## 2H-tungsten diselenide
rev-vdW-DF2 results
lowest zone-centre optic mode frequency (negative when imaginary): 13.28 1/cm

## AgMgBO3 in P6_3/mmc
r2SCAN+rVV10 results
computed lowest direct bandgap: 2.071 eV

## Fe3Co in Cmmm
PBE results
mean atomic volume: 12 Å3/atom

## hexagonal gallium(III) nitride, (0001) biaxial strain, ε = +2%
r²SCAN results
remark: without LO-TO splitting
highest Γ-point phonon frequency: 681 1/cm
measured: unstrained GaN (P63mc): highest zone-centre phonon 692 cm⁻¹ (300 K, inelastic x-ray scattering)

## CdHfNSb in P3m1
PBE results
ρ_calc: 7.041 g/cm3
average nearest-neighbor distance ⟨dNN⟩: 2.273 Å
length of lattice vector a: 4.171 Å
unit-cell edge length c: 6.678 Å
Hf-site bond distance averaged over the first neighbor shell: 1.924 Å

## NaKTaNbO6 in R3
MACE-MPA-0 (machine-learned potential) results
bulk modulus: 65 GPa

## Li2SrTa2S7 in I4/mmm, at 2 GPa
PBE results
length of lattice vector a: 4.867 Å
unit-cell edge length c: 20.04 Å
ρ_calc: 4.813 g/cm3
average nearest-neighbor distance ⟨dNN⟩: 2.476 Å
minimum distance from Sr to its nearest neighbors: 3.327 Å
d_max from Sr to its first coordination shell: 3.441 Å

## Cd4Mn2Se3Te3 in Pm
PBE results
length of lattice vector a: 7.744 Å
length of lattice vector b: 4.484 Å
unit-cell edge length c: 10.88 Å
ρ_calc: 5.182 g/cm3
average nearest-neighbor distance ⟨dNN⟩: 2.678 Å
β (conventional cell): 90.17 degrees

## MoV3O8 in Cm, at 12 GPa
LDA results
density of states within about 0.4 eV of the Fermi energy: 0.353 states/eV per atom

## LiBaGaP2 in I-4m2, uniaxial strain ∥ [001]: -1%
MACE-MPA-0 (machine-learned potential) results
mean atomic volume: 22 Å3/atom

## W4SeS7 in Cm, (100) biaxial strain, ε = -3%
GFN1-xTB (tight binding) results
remark: doubtful: it relaxed to a cell whose proportions differ from the given one's by over 8%
effective mass of electrons: 0.57 mₑ

## scandium monotelluride in Fm-3m, with the lattice vectors of ScSe
LDA+SOC results
remark: without LO-TO splitting
highest Γ-point phonon frequency: 325 1/cm

## barium triselenide in P-42_1m
vdW-DF-cx results
computed lowest direct bandgap: 1.061 eV
measured: smallest direct gap 1.7 eV (powder, optical absorption edge)

## Ti2SiGe in Pmmm
LDA results
formation energy from the elements: -0.6 eV/atom

## Mg2CdZnS4 in I-42m
LDA results
orientationally averaged effective hole mass (harmonic average): 0.437 mₑ

## nickel bismuthide in Fm-3m
PBEsol results
ρ_calc: 11.52 g/cm3
average nearest-neighbor distance ⟨dNN⟩: 2.682 Å
length of lattice vector a: 5.364 Å
⟨d⟩ from the Ni site to its 6 NNs: 2.682 Å

## Fe5Co2MnNi2 in P4/mmm
PBEsol results
ρ_calc: 8.641 g/cm3
average nearest-neighbor distance ⟨dNN⟩: 2.416 Å
length of lattice vector a: 2.850 Å
unit-cell edge length c: 13.48 Å
⟨d⟩ from the Mn site to its 14 NNs: 2.590 Å

## LiCrS2 in P-3m1
SevenNet-0 (machine-learned potential) results
remark: not the ground state
mean atomic volume: 16 Å3/atom
measured: volume 15.57 Å³/atom (diffraction)

## In2GaAlN4 in Pm, uniaxial strain ∥ [010]: +2%
GW (G0W0@PBE) results
computed bandgap energy: 1.3 eV

## YNiC2 in Amm2
PBE results
mean atomic volume: 12 Å3/atom

## Cu2Al3 in P-3m1, (0001) biaxial strain, ε = -1.6%
LDA results
mean atomic volume: 14 Å3/atom

## CoNi2Cu in P-6m2, with the lattice vectors of RuNi2Cu
WC results
net magnetization: 0.7 μB/atom

## KAs4O6I in P6/mmm
MACE-MPA-0 (machine-learned potential) results
lowest zone-centre optic mode frequency (negative when imaginary): 27.25 1/cm

## wolframite-type magnesium tungsten oxide, (100) biaxial strain, ε = -0.8%
AM05 results
remark: doubtful
orientationally averaged effective hole mass (harmonic average): 2.357 mₑ